DFT results

When KNp2S4 (space group P2/m) is calculated with r2SCAN+rVV10, the volume per atom is 30.1 Å3/atom.
When the La-Ru-Ga compound La3RuGa (space group Pnma) is calculated with DFT-r2SCAN, the volume per atom is 28.3 Å3/atom.
When the U-Ni-Ru compound UNi2Ru (space group P4/mmm) is calculated with DFT-r2SCAN, the volume per atom is 14.2 Å3/atom.
We ran DFT-r2SCAN on Y3Mg3CuAgAu (space group P-6) and found that its volume per atom is 22.5 Å3/atom.
We ran r2SCAN+rVV10 on sodium zinc hafnium selenide (Na2ZnHf2Se6) (space group C2/m) and found that its volume per atom is 24.0 Å3/atom.
When Sc6C2AsS3 (space group C2/m) is calculated with DFT-r2SCAN, the volume per atom is 16.6 Å3/atom.
When AuP2O6 (space group C2/c) is calculated with DFT-r2SCAN, the volume per atom is 14.4 Å3/atom.
When the La-Rh-Bi compound La2RhBi4 (space group P-4m2) is calculated with r2SCAN+rVV10, the volume per atom is 30.1 Å3/atom.
We ran DFT-r2SCAN on Cs3Re2OF10 (space group I4/mmm) and found that its volume per atom is 20.7 Å3/atom.
We ran r2SCAN+rVV10 on neptunium tin chloride (NpSn2Cl8) (space group C2/m) and found that its volume per atom is 29.0 Å3/atom.
We ran r2SCAN+rVV10 on C20H14F4O4 (space group P-1) and found that its volume per atom is 9.7 Å3/atom. In the lab, C20H14F4O4 (P-1) shows a volume of 10.13 Å³/atom (203 K, diffraction).
We ran r2SCAN+rVV10 on C12H13N3O2S (space group P-1) and found that its volume per atom is 9.4 Å3/atom.
When cesium potassium manganese iodide (CsKMnI4) (space group P21/m) is calculated with r2SCAN+U+rVV10, the volume per atom is 44.2 Å3/atom.
We ran DFT-r2SCAN on MnTa4C2S4 (space group P2/m) and found that its volume per atom is 15.4 Å3/atom.
We ran DFT-r2SCAN on magnesium aluminum germanide (Mg3Al4Ge2) (space group P-62m) and found that its volume per atom is 18.5 Å3/atom.
When the La-Ag-Au-Ga compound La2AgAu4Ga3 (space group P-4m2) is calculated with DFT-r2SCAN, the volume per atom is 21.3 Å3/atom.
When Cu2P3O9 (space group C2/m) is calculated with r2SCAN+U, the volume per atom is 12.1 Å3/atom.
We ran DFT-r2SCAN on Ca4MnTa3N8 (space group R-3m) and found that its volume per atom is 12.1 Å3/atom.
We ran DFT-r2SCAN on BaRhO3 (space group R-3m) and found that its volume per atom is 14.0 Å3/atom. When BaRhO3 (P63/mmc) is measured, the volume is 13.78 Å³/atom (diffraction).
We ran DFT-r2SCAN on hafnium iron germanide (Hf3Fe8Ge) (space group R3m) and found that its volume per atom is 14.0 Å3/atom.
When FeGeSi30 (space group P1) is calculated with DFT-r2SCAN, the volume per atom is 20.0 Å3/atom.
We ran DFT-r2SCAN on NaEuP2O7 (space group P21/c) and found that its volume per atom is 12.6 Å3/atom.
We ran DFT-r2SCAN on the Sr-Cu-Ga compound SrCu6Ga4 (space group P-6m2) and found that its volume per atom is 15.4 Å3/atom.
We ran DFT-r2SCAN on the Lu-Ni-In compound Lu2Ni2In (space group P4/mbm) and found that its volume per atom is 18.6 Å3/atom.